| Formula | Space group | System | observed | Functional | Remark | Result |
|---|---|---|---|---|---|---|
| TaWMo2 | Cmm2 | - | - | GGA-PBEsol | - | Poisson's ratio (Hill average) 0.307; longitudinal speed of sound in a polycrystal 5.467 km/s; transverse speed of sound in a polycrystal 2.886 km/s; elastic Debye temperature 381.9 K |
| CdAgSb | F-43m | - | - | PET-OMAD-S (machine-learned potential) | - | shear modulus (Hill average) 7.06 GPa; Young's modulus (Hill average) 20.47 GPa; elastic constant C11 71.73 GPa; elastic constant C12 65.44 GPa; elastic constant C44 12.03 GPa; Poisson's ratio (Hill average) 0.450 |
| TaRhAl2 | P4/mmm | - | - | GGA-PBEsol | - | lowest optical phonon at the zone centre (negative if imaginary) 102.1 cm⁻¹; resistivity from phonons at 300 K (in the basal plane) 15.07 μΩ cm; resistivity from phonons at 300 K (along c) 27.75 μΩ cm; electron-phonon coupling constant λ 0.429; electrons' mean free path at 300 K 6.830 nm |
| B2AsSb | P-4m2 | +1.2% biaxial strain in the (001) plane | - | GGA-PBEsol | - | strain normal to the (001) plane -0.691 % |
| rock-salt RbH | - | - | optical gap = 4.91 eV (at an unstated temperature, by optical transmission) | HSE | - | computed smallest direct gap 3.586 eV |
| AgGaTe2 | I-42d | - | volume = 29.51 Å³/atom (diffraction) | GGA-PBEsol | doubtful | volume 29.8 Å³ per atom |
| 6H-SiC | - | started as P63mc (form 2) | formation enthalpy = -65.2 kJ/mol (6H, 298 K) | PET-OMat-S (machine-learned potential) | - | formation energy -0.26 eV per atom |
| half-Heusler TiNiSi | - | - | - | GGA-PBE | - | shear modulus (Hill average) 93.53 GPa; Young's modulus (Hill average) 234.2 GPa; elastic constant C11 265.2 GPa; elastic constant C12 103.6 GPa; elastic constant C44 103.2 GPa |
| Al3AsSb2 | P3m1 | +1.5% uniaxial strain along [0001] | - | GGA-PBEsol | - | hole mass (harmonic mean over directions) 0.174 m_e; energy relative to the unstrained cell 1.842 meV/atom; uniaxial stress, positive in tension 1.485 GPa |
| antifluorite Li2Se | - | -1% uniaxial strain along [111] | - | PET-MAD-S 1.6 (machine-learned potential) | - | mean lattice thermal conductivity at 300 K 12.01 W/(m K); lattice thermal conductivity across the c axis at 300 K 11.93 W/(m K); lattice thermal conductivity along the c axis at 300 K 12.17 W/(m K); mean lattice thermal conductivity at 300 K with a single isotope of each element 13.16 W/(m K) |
| hexagonal CdTe | - | - | CdTe (P63mc): band gap = 1.47 eV (film, UV-Vis absorption) | r²SCAN+D3(BJ) | - | computed band gap 1.28 eV |
| antifluorite Li2Te | - | -1.2% uniaxial strain along [111] | - | DFT-LDA | - | mean electron effective mass 0.35 electron masses |